Computed values

InSeCl (P3m1) / HSEsol / electron effective mass m*: 0.25 m0
O2 Pt1, freestanding sheet, with the lattice vectors of SnO2 / PBEsol / harmonic mean of the directional hole effective masses: 3.096 m0
Ca2 O8 V3 (C2/m), (001) in-plane biaxial strain of +1.5% / PBEsol / atomic volume: 11.8 A^3/atom
InGa6As7 (R3m), -2.4% biaxial strain in the (0001) plane, other dimensions held / GW (G₀W₀@r²SCAN) / calculated E_g (direct): 1.321 eV
WMo3N4 (C2/m), -1% uniaxial strain along [001] / PBEsol / DOS near E_F (about ±0.2 eV): 0.442 states/eV per atom / ΔE vs. the undeformed cell: 1.716 meV/atom / σ (uniaxial, tension positive): -5.329 GPa
HfVCSi (R3m) / r2SCAN / calculated density: 8.220 g/cc / average nearest-neighbor distance: 2.251 angstrom / lattice parameter along the a axis: 3.131 angstrom / c lattice constant: 19.24 angstrom / mean distance between the vanadium site and the 3 closest atoms: 2.083 angstrom
GeSc2Se2Te2 (R-3m) / SevenNet-l3i5 (machine-learned potential) / modulus of rigidity (Hill average): 6.96 GPa / E_Hill: 17.83 GPa / C11: 44.45 GPa / C12: 18.93 GPa / C13: 3.99 GPa / C33: 11.43 GPa
Cs3 Er1 O8 V2 (P-3m1) / mBEEF / total magnetic moment per atom: 0.21 Bohr magnetons per atom
Mo1 S3 Se1 W1, freestanding sheet, -1% in-plane uniaxial strain perpendicular to the shortest lattice vector / WC (remark: doubtful) / EA: 4.19 eV
Hf1 Se3 Sr1 (I4/mcm) / HSE06 / calculated E_g (direct): 1.667 eV
S6 Se1 Sn4 Te1 (P3m1) / SCAN+rVV10 / atomic volume: 24.5 A^3/atom
La2 Nb1 O8 Ta1 (C2), (100) in-plane biaxial strain of -0.8% / HSE06 (remark: doubtful) / harmonic mean of the directional hole effective masses: 1.895 m0
Mo1 Nb6 Pd1 (Cmmm) / MACE-MPA-0 (machine-learned potential) / atomic volume: 17.5 A^3/atom
moganite (SiO2) (C2/c), +3% uniaxial strain along [100] / PBEsol / electron effective mass m*: 0.51 m0; vs measured: SiO2 (amorphous): electron mass 0.5 m_e (film, tunnelling effective mass, thermally grown thin oxide, Fowler-Nordheim tunnelling)
Au2 Mo1 O4 (Fd-3m) / LDA+U / electron effective mass m*: 1.46 m0
Mg2 S1 Te1 (Cm) / MS0 / E − E(I-42d ordering): 45.08 meV/atom
Ag1 Ba1 Ga1 Pd1 (R3m) / SevenNet-0 (machine-learned potential) / formation energy per atom: -0.52 eV atom⁻¹
Lu1 O1 Sb1 Zn1 (P4/nmm) / PBEsol / formation energy per atom: -1.64 eV atom⁻¹
Cd2 Hg1 S4 Zn1 (Pm) / LDA / electron effective mass m*: 0.08 m0
As4 Ga3 In5 P4 (Cm), (010) in-plane biaxial strain of +1.5% / HSE06 / lattice parameter along the a axis: 13.79 angstrom / b: 8.141 angstrom / c lattice constant: 10.02 angstrom / calculated density: 4.911 g/cc / average nearest-neighbor distance: 2.490 angstrom / shortest Ga–neighbor distance in the first coordination shell: 2.404 angstrom
O4 Ru1 (C2/c), (001) in-plane biaxial strain of +2% / r²SCAN+rVV10 / ΔE vs. the undeformed cell: 0.645 meV/atom / average in-plane normal stress (+ tensile, − compressive): 0.688 GPa
As5 Ga3 In2 (Cm) / GFN1-xTB (tight binding) / incompressibility: 60 GPa
SrTiNiAs2 (I-4m2) / MACE-MPA-0 (machine-learned potential) / formation energy per atom: -0.88 eV atom⁻¹
Au7 Ni2 (P-31m) / r2SCAN / atomic volume: 16.1 A^3/atom
CsRbTeSe (P3m1) / PBEsol / formation energy per atom: -0.88 eV atom⁻¹
Nb1 Ni7 (P-6m2) / HSE06 / calculated band gap: 0.00 eV
As6 Ga4 In3 P1 (R3m) / PBEsol / formation energy per atom: -0.23 eV atom⁻¹
1T-PdSe2 (P-3m1), -1.2% axial strain in the [0001] direction / PBEsol / atomic volume: 19.1 A^3/atom; vs measured: unstrained PdSe2 (Pbca): volume 21.20 Å³/atom (diffraction)
Au4 Bi1 In2 Sb1 (Fmmm) / PBEsol / lattice parameter along the a axis: 7.667 angstrom / b: 8.408 angstrom / c lattice constant: 11.45 angstrom / calculated density: 12.13 g/cc / average nearest-neighbor distance: 2.828 angstrom
Cd1 S4 Sc2 (R-3m) / rev-vdW-DF2 / electron effective mass m*: 0.86 m0
As5 S3 Sb1 Se6 (Cm), uniaxial [100] strain of +3%, laterally clamped / r²SCAN+D3(BJ) / calculated band gap: 0.64 eV
Ag6 As1 O8 P1 (R3), (10-10) in-plane biaxial strain of -4.5% / PBEsol / atomic volume: 13.4 A^3/atom